Calculated properties

hybrid DFT (HSE06) gives Cd1 S2 Zn1 [P3m1, #156] ((0001) biaxial strain, ε = -2.4%) a calculated smallest direct gap of 2.380 eV.
DFT (LDA) predicts that Fe5Co3B4 [Cm] (-0.8% biaxial strain in the (010) plane) has a lattice constant a of 6.874 Å, a lattice constant b of 4.127 Å, a lattice constant c of 6.934 Å, a density of 8.430 g/cm³, a mean distance to the nearest neighbour of 2.071 Å and a shortest distance from Co to its first shell of neighbours of 2.082 Å.
PW91 predicts that SiO2 [P3121] (at 5 GPa) has a volume of 11.9 Å³/atom. Experiment gives SiO2 (P3121) at ambient pressure a volume of 12.56 Å³/atom (diffraction).
PBE+D3(BJ) gives ZB gallium(III) arsenide ((001) plane strained biaxially by +3%, remaining dimensions unchanged) a calculated band gap of 0.00 eV. In the lab, unstrained GaAs (F-43m) shows a band gap of 1.42 eV (300 K, bulk).